First-principles data

- tetragonal NbAg₂Cu in P4/mmm: SOGGA largest local spin magnetic moment μ_spin 0.000 μ_B
- cubic Cu₂O in Pn-3m: mBJ calculated electronic band gap 0.82 eV; vs lab value: band gap 2.17 eV (cubic cuprite, 4 K, optical spectroscopy)
- InGa6P7 in Imm2, +0.8% biaxial strain in the (001) plane: GGA-PBEsol calculated direct gap Eg,dir 1.379 eV
- Mg7Sn in Fm-3m: PET-MAD-S 1.6 (machine-learned potential) longitudinal sound velocity vl (polycrystalline) 5.085 km/s, transverse elastic wave velocity in the polycrystal 2.770 km/s, Debye temperature from elastic constants 324.3 K
- tetragonal Ni₄Zn₃Al in I4/mmm, at a pressure of 5 GPa: SevenNet-0 (machine-learned potential) (remark: without LO-TO splitting) maximum zone-center phonon frequency (no LO-TO splitting) 313 cm^-1
- rhombohedral ZrSn₂S₆ in R-3: MACE-MPA-0+D3(BJ) (machine-learned potential) formation enthalpy -0.86 eV/atom
- cubic ZrSi₇ in Fm-3m: GGA-PBEsol (remark: doubtful) density of electronic states g(E) within roughly 0.2 eV on either side of the Fermi level 0.388 states/eV per atom
- anti-CdI2-type Ti₂O in P-3m1, +1.5% [11-20]/[1-100] shear strain: r²SCAN mean nearest-neighbor separation 2.127 Å, shortest center-to-vertex distance in the O coordination polyhedron 2.127 Å, longest O–neighbour distance in the first coordination sphere 2.152 Å
- hexagonal SrAuSn in P6₃/mmc, cell parameters taken from BaAuSn: r2SCAN+rVV10 density of electronic states g(E) within roughly 0.2 eV on either side of the Fermi level 0.779 states/eV per atom
- rhombohedral Ti₂GaO in R3m: GGA-PBEsol cell volume per atom 12.5 Å³/atom
- HfTiAu2 in P4mm: r2SCAN+SOC cell volume per atom 18.0 Å³/atom
- rhombohedral ScSb₃Se₆ in R3m: mBEEF hole eff. mass (directional harmonic avg.) 0.644 m0